When AuGaS2 [R-3m] is calculated with DFT-PBEsol, the total (electronic + ionic) dielectric constant is 14.3.

We ran HSE12s+SOC on Ti3SnO8 [P-43m] (on the lattice of Zr3SnO8) and found that its calculated E$_{g}$ is 3.74 eV.

We ran DFT-HSE06 on MnZn2CoSe4 [P-42m] (+1.5% uniaxial strain along [001], other dimensions held) and found that its mean nearest-neighbour (NN) spacing is 2.527 Å, its shortest center-to-vertex distance in the Se coordination polyhedron is 2.522 Å and its longest Se bond length in the first coordination shell is 2.544 Å.

When Ni4SnSiO8 [F-43m] is calculated with AM05, the magnetic moment is 0.57 Bohr magnetons per atom.

We ran r²SCAN+D3(BJ) on rhombohedral Sc$_{4}$S [R$\bar{3}$m] and found that its heat of formation is -0.83 eV per atom.

When NbAs [I41md] (-1.2% biaxial strain in the (100) plane) is calculated with PET-MAD-S 1.6 (machine-learned potential), the elastic strain energy is 3.569 meV per atom and the half-trace of the in-plane stress tensor (compression negative) is -2.818 GPa.

We ran GLLB-SC on trigonal TePCl [P3m1] and found that its calculated E$_{g}$ is 1.79 eV.

We ran DFT-r2SCAN on monoclinic Cu$_{4}$AlGaS$_{6}$ [Cm] (-1.2% biaxial strain in the (001) plane) (remark: without LO-TO splitting) and found that its highest-frequency Γ mode without LO–TO splitting is 456 cm-1.

We ran DFT-HSE06 on rhombohedral CsK$_{2}$Au$_{3}$Bi$_{2}$ [R$\bar{3}$m] and found that its calculated smallest direct gap is 1.432 eV.

We ran DD-r²SCANH on KNbO3 [Amm2] (-0.8% biaxial strain in the (010) plane) and found that its calculated E$_{g}$ is 4.11 eV.

We ran DD-r²SCANH on zinc selenide (ZnSe) and found that its calculated E$_{g}$ is 2.83 eV. As measured, it has a band gap of 2.7 eV (p-type).

We ran Tersoff (force field) on beta-cristobalite silica [I$\bar{4}$2d] (+1.5% biaxial strain in the (110) plane) (remark: without LO-TO splitting) and found that its highest-frequency Γ mode without LO–TO splitting is 1220 cm-1. Experiment gives unstrained SiO2 (P42/mnm) a highest zone-centre phonon of 966.2 cm⁻¹ (Raman).

We ran DFT-PBEsol on monoclinic GaAl$_{3}$As$_{3}$Sb [Cm] (-1.5% biaxial strain in the (100) plane) and found that its mean atomic volume is 23.7 A^3/atom.

We ran DFT-HSE06 on hexagonal Ti$_{3}$C$_{2}$As [P6$_{3}$/mmc] and found that its heat of formation is -1.05 eV per atom.

When monoclinic Sr$_{2}$CdAgIn$_{2}$ [Cm] is calculated with rev-vdW-DF2 (remark: doubtful: it includes the strain energy of another functional's geometry), the excess enthalpy over a mechanical mixture of Imm2 SrAgIn and Imm2 SrCdIn is -4.098 meV per atom.

We ran PET-OMat-S (machine-learned potential) on AlB2-type BaGa$_{2}$ and found that its heat of formation is -0.45 eV per atom.